Formula, Symmetry, System, experiment, Functional, Remark, Result
Mg1 Pb1 Se1 Te1, "R3m, no. 160", "(11-20) facet, 6.4 Å film", -, GGA-PBE, -, electron affinity 3.9 eV
Al1 In1 P1 Sb1, "P3m1, no. 156", "(11-20) facet, 8.5 Å film", -, GGA-PBE, -, surface energy 0.2 J/m²
Ag2 Ba1 S4 Ti1, "I222, no. 23", -, -, HSE, -, theoretical band gap 1.3 eV
As1 In3 P2, "P3m1, no. 156", "(11-20) facet, 8.5 Å film", -, PBE+D3(BJ), -, ionization potential 5.0 eV
In2ScN3, Cmc21, "neutral N vacancy (site 1 of 3), 24-atom cell, from the pure elements", -, PET-OMat-S (machine-learned potential), -, defect formation energy 1.9 eV
Cd1 Sb1, "Pbca, no. 61", "(010) facet, 8.3 Å film", -, r²SCAN, -, surface energy 0.4 J/m²
ordered Zr0.5Ti0.5C, "P4/mmm, no. 123", -, -, r²SCAN, -, density of states within about 0.4 eV of the Fermi level 0.141 states/eV per atom
ordered Ge0.25Si0.75, "P2/m, no. 10", -, -, PBE0@PBE, -, theoretical smallest direct gap 1.517 eV
Au1 Pd1, "P-6m2, no. 187", "(11-20) facet, 4.2 Å film", -, GGA-PBEsol, -, work function 5.2 eV
BiSbSeTe2, R3m, "sheet, 2 layers", -, PBE+D3(BJ), doubtful, ionization potential 5.5 eV
Mo1 O9 W2, "Cmmm, no. 65", -, -, GGA-PBE, -, elastic Debye temperature 594.3 K
Ge2 Si2 Ta1 Ti1, "C2, no. 5", "(100) facet, 6.4 Å film", -, r²SCAN, -, mean distance to the nearest neighbour 2.565 Å; distance between the film's outermost nuclei 4.750 Å; shortest distance between two atoms 2.506 Å
ZnSiCS, R3m, -, -, PBE+D3(BJ), -, mean electron mass 0.32 electron masses
Ag1 Co2 Na1 O4, "C2/m, no. 12", -, -, GGA-PBEsol, -, volume 10 Å³ per atom
K1 Li2 P1 S4, "I-42m, no. 121", "(100) facet, 16.3 Å film", -, GGA-PBEsol, -, ionization potential 5.7 eV
Al1 As3 Ga2, "Cm, no. 8", "neutral arsenic-on-gallium antisite (AsGa), 30-atom cell, from the pure elements", -, MACE-MPA-0 (machine-learned potential), -, defect formation energy 1.6 eV
VReS4, P-6m2, "Sb substituting for S (next to 3 Re), 25% Sb", -, PBE+D3(BJ), -, lattice constant a 3.160 Å; lattice constant c 12.28 Å; mean distance from the doped site to its 3 nearest neighbours 2.791 Å; change in volume per atom 9.456 %
Hf1 N3 Nb1 Ti1, "I4mm, no. 107", -, -, MACE-MPA-0 (machine-learned potential), -, lowest optical phonon at the zone centre (negative if imaginary) 92.45 cm⁻¹
Co3 Ge2 Si1 Ti3, "P3, no. 143", "aluminum dopant on a germanium site (AlGe) (next to 6 Co and 3 Ti), 1 in 6", -, r²SCAN, -, density of states within about 0.4 eV of the Fermi level 0.656 states/eV per atom
LiRuGa2, -, "(110) film, about 11 Å thick", -, SCAN, -, density of states within about 0.2 eV of the Fermi level 0.435 states/eV per atom
ordered Zn0.75Cd0.25O, "P-43m, no. 215", -, -, GGA-PBE, doubtful: the gap is so narrow that the bands may be inverted, hole mass (harmonic mean over directions) 0.197 m_e
C1 Ge1 Si8 Sn2, "Cm, no. 8", -, -, GGA-PBE, doubtful: it includes the strain energy of another functional's geometry, energy of mixing from SnGeSi4 and SnCSi4 in the Cm structure 26.53 meV/atom
Cl12 Hf2 Ti1 Zr1, "P-31m, no. 162", -, -, r2SCAN+D3(BJ), -, density of states within about 0.4 eV of the Fermi level 0.250 states/eV per atom
H3 Na1 Zn1, "Pm-3m, no. 221", "cadmium dopant on a sodium site (CdNa), 1 in 8", -, PET-OMat-S (machine-learned potential), -, substitution energy 2.6 eV
α-Na2MgPb, -, "(10-10) facet, 4.5 Å film", -, HSE06+D3(BJ), -, theoretical smallest direct gap 0.477 eV
Ge3 Si1 Sn2, "P3m1, no. 156", -, -, PET-MAD-S 1.6 (machine-learned potential), -, energy of formation 0.1 eV per atom
zinc-blende ZnS, -, "(110) facet, 13.3 Å film", "electron affinity 3.8 eV ((110) face, photoemission ionisation energy minus band gap)", GGA-PBEsol, -, electron affinity 3.7 eV
Co2 Cu1 S4, "I41/amd, no. 141", -, -, GGA-PBEsol, -, density of states within about 0.4 eV of the Fermi level 0.457 states/eV per atom
Cu1 Ir2, "I4/mcm, no. 140", "(101) facet, 7.1 Å film", -, GGA-PBE, -, work function 4.7 eV
InAl4P3As2, R3m, -, -, PBE+D3(BJ), doubtful: it includes the strain energy of another functional's geometry, energy of formation -0.4 eV per atom
rock-salt SnSe, Fm-3m, "(001) surface, 12.1 Å film", -, PET-OMat-S (machine-learned potential), -, surface energy 0.1 J/m²
Cr2 S3, "R-3, no. 148", "neutral boron interstitial (B_i), 30-atom cell, Cr-rich", -, SCAN, doubtful: it includes the strain energy of another functional's geometry, defect formation energy 3.1 eV